compound  symmetry  system  theory  bulk modulus [GPa]  measured
trigonal Hg<sub>3</sub>SeTe<sub>2</sub>  P3m1  -  DFT-PBE  36  -
KLiZrN2  P-4m2  -  PET-OMat-S (machine-learned potential)  56  -
monoclinic HgSb<sub>4</sub>  P2<sub>1</sub>/c  -  DFT-PBE  19  -
cubic ScN  Fm-3m  on the lattice of InN  DFT-PBE  115  ScN (Fm-3m): bulk modulus = 221 GPa (powder, synchrotron XRD in a diamond anvil cell to 53.9 GPa)
orthorhombic VScPb<sub>2</sub>O<sub>6</sub>  Amm2  -  SevenNet-l3i5+D3(BJ) (machine-learned potential)  85  -
BaMgTi2O6  Pmm2  -  MACE-MPA-0+D3(BJ) (machine-learned potential)  60  -
WZ InAs  -  -  GFN1-xTB (tight binding)  53  InAs (F-43m): bulk modulus = 58.4 GPa
tetragonal Ni  I4/mmm  -  DFT-PBE  198  Ni (phase not stated): bulk modulus = 184.9 GPa (single crystal, 220 K, cubic, derived from single-crystal elastic constants)
orthorhombic FeLi<sub>3</sub>N<sub>2</sub>  Ibam  -  MACE-MPA-0 (machine-learned potential)  94  -
orthorhombic Ti<sub>5</sub>Hf<sub>2</sub>N<sub>7</sub>  Immm  -  GFN1-xTB (tight binding)  215  -
trigonal ZnHgS<sub>2</sub>  P3m1  -  PET-OMat-S (machine-learned potential)  58  -
tetragonal InSc<sub>2</sub>BN<sub>4</sub>  P4/mmm  -  DFT-PBEsol  118  -
wurtzite GaSb  P6<sub>3</sub>mc  -  DFT-PBEsol  51  GaSb (F-43m): bulk modulus = 56 GPa (polycrystal, 298 K)
monoclinic NbMnGe<sub>2</sub>  P2<sub>1</sub>  -  PET-OMat-S (machine-learned potential)  126  -
trigonal AlGaAs<sub>2</sub>  P3m1  -  PET-MAD-S 1.6 (machine-learned potential)  67  -
CdCuS2  R3m  -  PET-OMat-S (machine-learned potential)  62  -